Within r2SCAN+rVV10, a (110)-oriented surface of LiMgPtSb (space group F-43m, no. 216) is found to have a work function of 2.62 eV.
Within our DFT code (PBEsol), Si: silicon with 2 P added and 3 Si removed, structure 86b91c is found to have an energy from the start of 1.56 eV.
Within our DFT code (PBE), iridium on (110)-oriented silicon capped with 2 atomic layers of ZnS is found to have an electron barrier of 0.916 eV, a log10 of the density of mid-gap states of 13.34 per eV and cm² and a work of separation of 0.767 J/m².
BP, doped with 10^18.78 cm⁻³ Be, grown at 900 °C with anion share 0.5 and 10^−1 bar of hydrogen, annealed at 700 °C was studied in our DFT code (r2SCAN), where its log10 of the holes per cm³ equals 18.56, its log10 of the solubility per cm³ equals 18.62 and its supersaturation equals 0.0714 eV.
The (001) surface of Cu2CdSnTe4 (space group I-42m) was studied in r2SCAN+rVV10, where its semilocal electron affinity equals 4.35 eV and its semilocal ionisation energy equals 4.69 eV.
A (110)-oriented surface of Ca2LaMg4Ge4 (space group Immm, no. 71) was studied in r²SCAN (remark: perhaps lowered by a distortion), where its surface energy equals 0.89 J/m2.
gamma-TCP was studied in DD-r2SCANH, where its calculated band gap equals 9.46 eV.
A (331)-oriented surface of LiGaSi (space group F-43m, no. 216) was studied in r2SCAN+rVV10 (remark: may be polar), where its surface energy equals 0.97 J/m2.
Within VASP (PBEsol), WS2 grown in a hydrogen ambient (10^0 bar, 1100 °C, anion share 0.75) with Nb at a doping level of 10^20.7 cm⁻³ (remark: hydrogen from H2 or its compound with the anion, whichever gives it the lower chemical potential; in holes, at the solubility limit) is found to have a log10 of the doping limit per cm³ of 20.90.
BaRhPb (space group Pnma, no. 62) was studied in GGA-PBE, where its magnetic moment equals 0.00 μB/atom.
GdBrCl2 (space group Cmcm, no. 63) was studied in r2SCAN+rVV10, where its volume equals 25.4 Å³/atom.
Ca2Cu (space group I4/mmm, no. 139) was studied in r²SCAN, where its formation energy equals -0.01 eV/atom.
Within VASP (PBEsol), Ir Σ5(310) with Be and Zr is found to have a boundary energy of -0.206 J/m², a work of separation of 5.61 J/m² and a boundary expansion of 1.26 Å.
Within r2SCAN+rVV10, ThSnBr6 (space group P-6) is found to have a volume of 30.2 Å³/atom.
LaBi2O4I (space group P4/mmm, no. 123) was studied in HSE06+D3, where its formation energy equals -1.98 eV/atom.
AgTaO3 (silver tantalate) (space group R-3c, no. 167) (ion: Mn4+) was studied in a hybrid's calculation of manganese's light (HSE06 ΔSCF on r2SCAN+U's structure, scaled to measurement), where its energy of Mn⁴⁺'s ²E line equals 1.75 eV.
Ba2Pb2Ti3O10 (space group C2, no. 5) was studied in r2SCAN+rVV10, where its formation energy equals -2.95 eV/atom.
Within r²SCAN, YCuSn (space group P6_3/mmc, no. 194) is found to have a formation energy of -0.63 eV/atom.
Within r2SCAN+rVV10, a (100)-oriented surface of ScTe (scandium monotelluride) (space group Fm-3m, no. 225) is found to have a surface energy of 0.43 J/m2.
TaCoAs (space group Pnma, no. 62) was studied in r²SCAN, where its largest atomic moment equals 0.80 μB, its magnetisation equals 0.22 T, its size of the spin polarisation at Fermi level equals 6 % and its lead of parallel spins over the best other order equals 15 meV per magnetic atom.
Within r²SCAN, VRh (space group P4/mmm) is found to have a density of 9.53 g/cm³, an energy above competing phases of 43 meV/atom, a cohesive energy of 5.46 eV/atom and a states at Fermi level of 1.04 per eV per atom.
Within our DFT code (PBEsol), structure 92831f of the (2C + 2O)/Ru(0001) system is found to have an energy from the start of -0.78 eV.
thoreaulite (SnTa2O6) was studied in r²SCAN, where its magnetic moment equals 0.00 μB/atom.
Within HSE, Mg3AlP3 (space group P6_3mc, no. 186) is found to have a calculated least direct gap of 2.12 eV.
Within r2SCAN+rVV10, Nb2CSe2 (space group P-3m1, no. 164) is found to have a density of 6.80 g/cm³, an energy above competing phases of -49 meV/atom, a cohesive energy of 6.26 eV/atom and a states at Fermi level of 0.19 per eV per atom.
Within VASP (PBEsol), GaSb, doped with 10^19.45 cm⁻³ Sn, grown at 700 °C with anion share 0 and 10^−1 bar of hydrogen, annealed at 450 °C is found to have a log10 of the holes per cm³ of 19.95, a log10 of the compensating charge per cm³ of 16.55, a log10 of the solubility per cm³ of 20.72 and a supersaturation of -0.459 eV.
Within r²SCAN, LaFeH7 (space group R3m, no. 160) is found to have a magnetic moment of 0.00 μB/atom.
A (311)-oriented surface of ThO (thorium monoxide) (space group Fm-3m, no. 225) was studied in r2SCAN+rVV10, where its work function equals 2.87 eV.
Within r²SCAN, a (111)-oriented surface of LuZrOs2 (space group Fm-3m, no. 225) is found to have a surface energy of 2.61 J/m2.
Within our DFT code (r2SCAN), magnesium-doped CuGaO2 with a dopant concentration of 10^18 cm⁻³, annealed at 600 °C after growth at 910 °C, an anion share of 1, a copper share of 0.5 and a hydrogen partial pressure of 10^0 bar (remark: hydrogen from H2 or its compound with the anion, whichever gives it the lower chemical potential) is found to have a log10 of the compensating charge per cm³ of 15.11 and a supersaturation of -1.05 eV.
ordered Na2W0.125Mo0.875O4 (space group P-43m, no. 215) was studied in r²SCAN, where its formation energy equals -2.25 eV/atom.
a crystal of AlSb grown at anion share 1 and a temperature of 900 °C, with beryllium doping of 10^19.3 per cm³ was studied in VASP (PBEsol with hybrid band edges), where its log10 of the holes per cm³ equals 19.28 and its supersaturation equals -0.152 eV.